1. copper (Cu): DFT (PBEsol) elastic stiffness constant C44 92.27 GPa, ν_H 0.341, isotropic aggregate V_P 5.125 km/s, shear sound speed (polycrystalline) 2.516 km/s, Θ_D (elastic) 374.4 K; vs measured: C44 = 75.39 GPa (single crystal, 300 K), Poisson's ratio = 0.34 (isotropic), longitudinal speed of sound = 5.01 km/s (approximate), transverse speed of sound = 2.26 km/s (293 K, isotropic solid), Debye temperature = 315 K (fcc)
2. Sn4NbS6Se4 in P3m1, No. 156, sheared by +2.4% between the [11-20] and [1-100] axes: r2SCAN+D3(BJ) N(E) within ~0.4 eV of E_F 0.171 states/eV per atom, strain energy E_s 2.083 meV/atom, stress in shear 1.179 GPa
3. W5Ta4 in P-3m1, No. 164: HSE06 hybrid DFT N(E) within ~0.2 eV of E_F 0.589 states/eV per atom
4. Pd2NiGa in P4/mmm: DFT-LDA magnetization M 0.00 μB/atom
5. RuNbO4 in Cmmm, No. 65: PBEsol+DMFT computed energy band gap 0.00 eV
6. PtTaSi in F-43m, No. 216: HSE06 hybrid DFT (remark: doubtful: it includes the strain energy of another functional's geometry) E_f -0.40 eV atom⁻¹
7. Ba2SrAu in Pmmn: r2SCAN meta-GGA calculated density 4.829 g cm⁻³, mean nearest-neighbor separation 3.234 angstrom, a 4.278 angstrom, lattice constant b 11.79 angstrom, length of lattice vector c 7.622 angstrom, average nearest-neighbor distance at the 2-coordinate Sr site 3.120 angstrom
8. padmaite (BiPdSe): rSCAN (remark: doubtful: it includes the strain energy of another functional's geometry) E_f -0.40 eV atom⁻¹
9. Ga4InP4Sb in Imm2, No. 44, +2% biaxial strain parallel to (001): PET-MAD-S 1.6+D3(BJ) (machine-learned potential) strain energy E_s 5.762 meV/atom, ⟨σ_∥⟩ (tension positive) 2.007 GPa
10. BiNiPt6 in P4/mmm, No. 123: DFT (PBEsol) elastic stiffness constant C13 184.3 GPa, elastic stiffness constant C33 265.7 GPa, elastic stiffness constant C44 50.89 GPa, highest spin moment of any atom 0.789 μB, ν_H 0.394, isotropic aggregate V_P 3.873 km/s
11. tantalum dioxide (TaO2) in I41/a, No. 88: B1WC computed energy band gap 1.40 eV; vs measured: TaO2 (P42/mnm): band gap = 0.3 eV (film, spectroscopic ellipsometry)
12. Al3FeRu4 in P4/mmm, No. 123, uniaxial strain ∥ [001]: -1.5%: MS-PBEl N(E) within ~0.4 eV of E_F 0.572 states/eV per atom, highest spin moment of any atom 2.331 μB
13. Sn2CuO3 in P4mm, No. 99, uniaxial [110] strain of +1.5%, laterally clamped: rev-vdW-DF2 N(E) within ~0.4 eV of E_F 0.315 states/eV per atom, strain energy E_s 1.724 meV/atom, uniaxial tensile stress (negative in compression) 2.615 GPa
14. Cu7Pt3 in Amm2, No. 38: EAM (force field) (remark: without LO-TO splitting) highest-frequency Γ mode without LO–TO splitting 264 cm-1
15. Sn2MgSb2 in R-3m, No. 166, with the lattice vectors of MgSn2As2: DFT (PBEsol) N(E) within ~0.2 eV of E_F 0.289 states/eV per atom, G_VRH 34.42 GPa, Young's modulus E in the Hill approximation 92.09 GPa, elastic stiffness constant C11 145.4 GPa, elastic stiffness constant C12 60.58 GPa, elastic stiffness constant C13 82.50 GPa
16. Au2Ba2Te2Se in C2/m, No. 12: r2SCAN meta-GGA atomic volume 35.5 Å³ per atom
17. ScAgSe2 in P-421m: r2SCAN meta-GGA atomic volume 22.0 Å³ per atom
18. TaNiGe in P4/nmm: r2SCAN+rVV10 N(E) within ~0.2 eV of E_F 0.755 states/eV per atom
19. CH4N2Se in P-421m, No. 113, +3% biaxial (001) strain at constant perpendicular cell length: HSE06+D3 computed E_g (direct) 4.775 eV
20. Ni3Nb in Pmmn, No. 59: SevenNet-l3i5 (machine-learned potential) G_VRH 53.18 GPa, Young's modulus E in the Hill approximation 146.5 GPa, ν_H 0.377, isotropic aggregate V_P 5.475 km/s, shear sound speed (polycrystalline) 2.432 km/s, Θ_D (elastic) 352.8 K
21. AgYSe2 in P-421m, No. 113: PET-OMat-S+D3(BJ) (machine-learned potential) lowest Γ-point phonon frequency excluding acoustic modes (imaginary reported as negative) 43.68 cm-1
22. ordered Ta3W0.5Mo0.5 in I4/mmm, No. 139: DFT (PBEsol) N(E) within ~0.2 eV of E_F 1.070 states/eV per atom, G_VRH 57.38 GPa, Young's modulus E in the Hill approximation 158.8 GPa, elastic stiffness constant C11 313.8 GPa, elastic stiffness constant C12 201.6 GPa, elastic stiffness constant C13 175.2 GPa
23. FeCu3Se2S2 in Cmm2, No. 35: r2SCAN meta-GGA magnetization M 0.38 μB/atom
24. Cs6H4ClF in C2/m, No. 12: r2SCAN meta-GGA atomic volume 33.2 Å³ per atom
25. CdNb8 in I4/mmm, No. 139: DFT-LDA N(E) within ~0.2 eV of E_F 1.036 states/eV per atom
26. Li4BaSb2 in R-3m, No. 166, sheared by +6.75% between the [0001] and [11-20] axes: PBEsol+D3(BJ) strain energy E_s 6.218 meV/atom, stress in shear 1.376 GPa
27. Sr4Sb2S in I4/mmm, No. 139: r2SCAN meta-GGA calculated density 4.020 g cm⁻³, mean nearest-neighbor separation 2.984 angstrom, a 5.468 angstrom, length of lattice vector c 17.30 angstrom, average nearest-neighbor distance at the 2-coordinate Sr site 2.953 angstrom
28. ferroelectric orthorhombic hafnium oxide, uniaxial strain ∥ [001]: -1.5%: DFT (PBEsol) m_h* (harmonic average over directions) 2.015 mₑ, strain energy E_s 2.567 meV/atom, uniaxial tensile stress (negative in compression) -4.904 GPa
29. 87R-silicon carbide in R3m, No. 160: DFT (PBEsol) lowest Γ-point phonon frequency excluding acoustic modes (imaginary reported as negative) 31.94 cm-1
30. Sc2CdS4 in Fd-3m: DFT-LDA atomic volume 21.2 Å³ per atom
31. Cd3MgSTe3 in P3m1, No. 156: r2SCAN meta-GGA E_f -0.75 eV atom⁻¹
32. TaSc2C2 in C2/c, No. 15, -2% biaxial strain parallel to (001): r2SCAN-L N(E) within ~0.2 eV of E_F 0.357 states/eV per atom